DFT results

GeBiSbTe₄ (#8), biaxially strained by -3.6% in the (100) plane
functional: r2SCAN+rVV10
remark: doubtful: the gap is so narrow that the bands may be crossed or inverted
computed minimum direct band gap: 0.058 eV
experiment: unstrained GeBiSbTe4 (trigonal, R-3m): band gap = 0.2 eV

C6H12S2 (P-1), at 1 GPa
functional: HSE06+D3
computed minimum direct band gap: 3.371 eV

lead(II) tellurite (#14)
functional: HSE06 hybrid DFT
computed minimum direct band gap: 3.897 eV

Ag₂MgSiS₄ (#31), in the Ag₂CdSiS₄ lattice
functional: GGA-PBEsol
computed minimum direct band gap: 1.532 eV

Ag2ZnAl2S5 (Cm)
functional: evGW0@r2SCAN
computed minimum direct band gap: 2.622 eV

C₁₄H₁₆N₂Se₆ (#2), P = 4 GPa
functional: rSCAN
computed minimum direct band gap: 1.179 eV

Mg2Cd3S4Te (R3m)
functional: HSE06 hybrid DFT
computed minimum direct band gap: 1.260 eV
hole effective mass (harmonic mean over directions): 0.465 mₑ

Rb₃SbF₆ (#146), biaxially strained by -1% in the (0001) plane
functional: GGA-PBEsol
computed minimum direct band gap: 4.296 eV

Sr5CaO6 (C2/m), -2% biaxial strain in the (010) plane
functional: HSE06 hybrid DFT
computed minimum direct band gap: 4.861 eV
strain-induced change in total energy: 9.537 meV atom⁻¹
mean in-plane stress σ_∥ (positive = tensile): -4.181 GPa

SrTaNO₂ (#46), biaxially strained by -1.5% in the (001) plane
functional: evGW0@r2SCAN
computed minimum direct band gap: 1.947 eV
experiment: unstrained SrTaNO2 (alloy, I4/mcm): band gap = 2.2 eV

Li₂CdSiS₂Se₂ (#5)
functional: r2SCAN meta-GGA
computed minimum direct band gap: 2.830 eV

gallium orthoniobate (#1)
functional: HSE12
computed minimum direct band gap: 4.632 eV

strontium gallate (#62), in the CaGa₂O₄ lattice
functional: HSE06 hybrid DFT
computed minimum direct band gap: 5.248 eV

C₂₂H₁₉NOSe (#1), P = 2 GPa
functional: HISS
computed minimum direct band gap: 3.429 eV

C₇H₇NO₃S (#2), P = 6 GPa
functional: SCAN0
computed minimum direct band gap: 3.577 eV

Sb2SO6 (Ccce), on the lattice of Sb2SeO6
functional: HSE06 hybrid DFT
computed minimum direct band gap: 3.142 eV
median of the optical transition energies: 7.368 eV

GaB₄P₅ (#160)
functional: MS0
remark: doubtful: the gap is so narrow that the bands may be crossed or inverted
computed minimum direct band gap: 1.806 eV

BaPbZr2O6 (Pmm2)
functional: HSE06 hybrid DFT
computed minimum direct band gap: 4.885 eV

C3H6Cl6Si3 (P-1), at 2 GPa
functional: DD-RSH-CAM
computed minimum direct band gap: 8.462 eV

Ge₄SeTe₃ (#6), P = 4 GPa
functional: evGW0@r2SCAN
remark: doubtful: the gap is so narrow that the bands may be crossed or inverted
computed minimum direct band gap: 0.231 eV

SnTiF₆ (#225)
functional: HSE06 hybrid DFT
computed minimum direct band gap: 3.795 eV
median of the optical transition energies: 7.490 eV

HgMg4S3Se2 (Imm2)
functional: SCAN
computed minimum direct band gap: 2.175 eV

SrSc₂S₃O (#36)
functional: HSE06 hybrid DFT
computed minimum direct band gap: 2.142 eV

K2SnSeTe (P21/m)
functional: optB88-vdW
computed minimum direct band gap: 1.173 eV